Within a hybrid's calculation of manganese's light (HSE06 ΔSCF on r²SCAN+U's structure, scaled to measurement), the silver cadmium gallium sulfide AgCd2GaS4 (Pmn2_1, No. 31) is found to have a Mn²⁺ photoluminescence (PL) energy of 2.182 eV.

Within r²SCAN+rVV10, the scandium lead boride Sc3PbB (Pm-3m, No. 221) is found to have a V/N of 20.2 A^3/atom. Experiment gives Sc3PbB (Pm-3m) a volume of 19.75 Å³/atom (diffraction).

the Sr-Rh-Zn compound Sr2RhZn (R3m, No. 160) was studied in r2SCAN meta-GGA, where its compression modulus equals 26 GPa.

Within the study of a defect (r²SCAN+rVV10, against HSE06's band edges, with one trapped carrier's self-interaction removed), Rb vacancy in Rb4SnO3 (Pbca) is found to have an E_f(defect) at EF = (EV + EC)/2 for the most favorable chemical potentials of 0.50 eV.

the strontium zinc vanadium oxide Sr3ZnV12O32 (Cm, No. 8) was studied in HSE06 hybrid DFT, where its enthalpy of formation equals -2.56 eV per atom.

Within r2SCAN meta-GGA, the aluminum titanium nitride AlTi4N3 (P6_3/mmc, No. 194) is found to have a modulus of rigidity of 164 GPa and a modulus of elasticity in tension of 391 GPa. When it is measured, the shear modulus is 127 GPa (polycrystal, less than 1 vol% TiN) and the Young's modulus is 310 GPa (polycrystal, less than 1 vol% TiN).

the silver magnesium indium sulfide AgMg2InS4 (Pmn2_1, No. 31) was studied in a search for surface states (r²SCAN+rVV10), where its calculated total in-gap energy width of surface states equals 0.12 eV, its calculated energy by which filled surface states extend into the bandgap equals 0.12 eV and its calculated intrusion of empty surface bands into the bulk gap equals 0.00 eV.

Within r²SCAN+rVV10, the strontium bismuth selenide Sr3Bi2Se6 (R-3m, No. 166) is found to have an exfoliation energy (E_exf) of 18.3 meV/Å^2.

Within vdW-DF-cx, CrTeSe4 (P2/m) is found to have an enthalpy of formation of -0.23 eV per atom.

Within r2SCAN meta-GGA, the (010) surface plane of Zn3TeS2 (Cc, No. 9) (remark: on (010), next to S and Zn) is found to have an Ea(H2(g) dissociative adsorption, r2SCAN) of 1.214 eV, an adsorption energy ΔE_ads of H2 dissociated into neighboring fragments, calculated with r2SCAN of 0.77 eV and a H2 dissociation TS energy (r2SCAN) of 1.21 eV.

The (112) surface of CoIn8(PF6)7F6 (P-1) was studied in r2SCAN meta-GGA (remark: perhaps lowered by a distortion), where its surface energy per unit area equals 0.07 J/m².

the magnesium cadmium selenide MgCdSe2 (P-4m2, No. 115) was studied in r²SCAN+rVV10, where its V/N equals 27.1 A^3/atom.

Bi7TaSi8O28 (P1, No. 1) was studied in r2SCAN meta-GGA, where its density ρ equals 6.33 g/cc, its decomposition energy (negative if stable) equals 98 meV atom⁻¹ and its atomization energy per atom equals 5.51 eV per atom.

Within r²SCAN+rVV10, Al8BiAs7 (F-43m) is found to have a density ρ of 4.15 g/cc, a decomposition energy (negative if stable) of 38 meV atom⁻¹ and an atomization energy per atom of 3.86 eV per atom.

Within r2SCAN meta-GGA, MgGa2Te2Se2 (C2, No. 5) is found to have an ε∞ (r2SCAN) of 6.87.

ZnGa3ON3 (Pmn21) was studied in r2SCAN meta-GGA, where its modulus of rigidity equals 93 GPa and its modulus of elasticity in tension equals 238 GPa.